Formula & Symmetry & System & expt. & Functional & Remark & Volume [Å³ per atom] \\
\hline
Au$_{3}$Ag$_{3}$Pt$_{2}$ & Fmmm & - & - & PBEsol & - & 16.3 \\
antiperovskite K$_{3}$OI & - & - & volume = 29.49 Å³/atom (diffraction) & PBEsol & - & 29.2 \\
InNiY$_{2}$ & P4/mmm & - & - & PBEsol & - & 22.1 \\
V$_{2}$K$_{2}$Br$_{5}$Cl & Amm2 & - & - & r2SCAN+rVV10 & not the ground state & 28.4 \\
In$_{2}$Ag$_{2}$MgSr & C2/m & - & - & r2SCAN+D4 & - & 24.6 \\
Ru$_{2}$LaGeP & I4mm & +1% (001) biaxial strain & - & vdW-DF-C09 & - & 17.8 \\
Sn$_{3}$Ge$_{4}$C & P3m1 & -1% uniaxial deformation along [0001] & - & HSE06 & - & 23.8 \\
Ni$_{3}$Ir$_{3}$Ge$_{2}$Si & P-62m & - & - & r²SCAN & - & 12.7 \\
RhRb$_{3}$H$_{6}$ & Fm-3m & -2.4% uniaxial deformation along [110] & - & WC & - & 15.9 \\
CdZnGe$_{2}$Bi$_{4}$ & I-4 & - & - & r²SCAN & - & 33.2 \\
TiMnRhSi & F-43m & - & - & SCAN & - & 12.5 \\
AlInN$_{2}$ & R3m & +1.5% (10-10) biaxial strain & - & PBEsol & - & 13.1 \\
Rb$_{3}$BAs$_{2}$ & C2/c & pressurized to 1.5 GPa & Rb3BAs2 (C2/c) at ambient pressure: volume = 34.62 Å³/atom (diffraction) & r2SCAN+rVV10 & - & 31.6 \\
MnLiCsTe$_{2}$ & I-4m2 & +0.8% (001) biaxial strain & - & PBEsol & not the ground state & 31.2 \\
RuNb$_{3}$ & Immm & - & - & r²SCAN & - & 16.8 \\
WMoV$_{3}$ & Cmcm & - & - & GAM & - & 14.3 \\